| formula | space group | case | experiment | functional | remark | result |
|---|---|---|---|---|---|---|
| Al2Zr3HfC2 | P3m1 | germanium replacing carbon (GeC) (next to 6 Zr), 1 in 8 | - | r2SCAN+SOC | - | density of states within about 0.4 eV of the Fermi level 0.365 states/eV per atom |
| A15 AlMo3 | Pm-3n | lithium replacing molybdenum (LiMo), 1 in 24 | - | r²SCAN | - | density of states within about 0.4 eV of the Fermi level 0.494 states/eV per atom |
| ZnPS3 | - | isolated sheet | - | r²SCAN | - | ionization potential 6.72 eV |
| PdRbCsSe2 | C2/m | - | - | BEEF-vdW | - | formation energy -0.91 eV per atom |
| GaMg2SbN4 | Pmc21 | - | - | r²SCAN | - | mean electron effective mass 0.18 electron masses |
| LiGaS2 | I-42d | - | - | MGGAC | - | median energy of the optical transitions 7.786 eV |
| InIrY2 | P4/mmm | neutral missing iridium atom (VIr), 32-atom cell | - | r2SCAN+SOC | - | density of states within about 0.4 eV of the Fermi level 0.504 states/eV per atom |
| L12 Ni3Sn | Pm-3m | Ir substituting for Ni, 1 in 24 | - | r²SCAN | - | density of states within about 0.4 eV of the Fermi level 0.803 states/eV per atom |
| SnPb3Se4 | Pmn21 | - | - | HSE | - | calculated widest gap near the Fermi level 0.600 eV; calculated gap between filled and empty levels 0.600 eV |
| Hf2Ti3Nb3C4 | P3m1 | neutral Hf-on-Nb antisite (site 1 of 3), 48-atom cell, from the pure elements | - | GGA-PBEsol | - | formation energy -0.29 eV |
| Pt2CaGeSi(100) slab | P4/nmm | 8.5 Å film | - | rev-vdW-DF2 | - | work function 4.36 eV |
| Sc2SbBi | Pbcm | (010) surface, 10.8 Å film | - | r²SCAN | - | surface energy 0.88 J/m² |
| c-Zr3N4 | I-43d | Re substituting for Zr, 1 in 12 | - | PBEsol+SOC | doubtful: the moment doesn't fit the electron count, so bands are partly filled on this k-mesh | net spin moment of the cell 0.846 μB; largest spin moment on one atom 0.418 μB; largest orbital moment on one atom, in size 0.055 μB |
| Mo2W4VTa | P-4m2 | neutral missing tungsten atom (Va_W) (site 3 of 3), 32-atom cell | - | TM | - | density of states within about 0.4 eV of the Fermi level 0.609 states/eV per atom |
| AlZnY2 | Fm-3m | neutral antisite zinc on the aluminum sublattice (ZnAl), 32-atom cell, from the pure elements | - | GGA-PBEsol | - | formation energy 0.21 eV |
| Rh4FeSi2 | R-3m | - | - | r²SCAN | - | net magnetic moment 0.60 μB per atom |
| RhLaGe(11-20) slab | P63/mmc | 6.4 Å film | - | HSEsol | doubtful: it includes the strain energy of another functional's geometry | surface energy 1.45 J/m² |
| chalcopyrite GaAgSe2 | - | - | volume = 24.42 Å³/atom (diffraction) | MACE-MPA-0 (machine-learned potential) | - | volume 25.8 Å³ per atom |
| Cr2Mo2CN3 | P3m1 | - | - | SevenNet-0 (machine-learned potential) | - | formation energy -0.27 eV per atom |
| Ga2IrSc | - | (110) thin film, about 8 Å thick (on the ordered crystal's own axes), with Hf for the outermost Sc | - | HSE | - | calculated band gap 0.00 eV |
| SrVCoP2 | I-4m2 | Cu substituting for Co, 1 in 5 | - | r²SCAN | - | density of states within about 0.4 eV of the Fermi level 0.550 states/eV per atom; spin polarisation near the Fermi level -5.06 %; net spin moment of the cell 9.575 μB; largest spin moment on one atom 1.260 μB |
| IrTa | Pmma | magnesium replacing iridium (MgIr) (site 1 of 2), 1 in 12 | - | HSE | - | substitution energy 2.51 eV |
| InPtNd | P-62m | - | - | HSEsol | - | density of states within about 0.2 eV of the Fermi level 0.524 states/eV per atom; spin polarisation near the Fermi level -12.94 %; largest spin moment on one atom 3.101 μB |
| InAl2As2Sb | I-4m2 | (100) surface, 10.6 Å film | - | GGA-PBEsol | - | electron affinity 4.39 eV |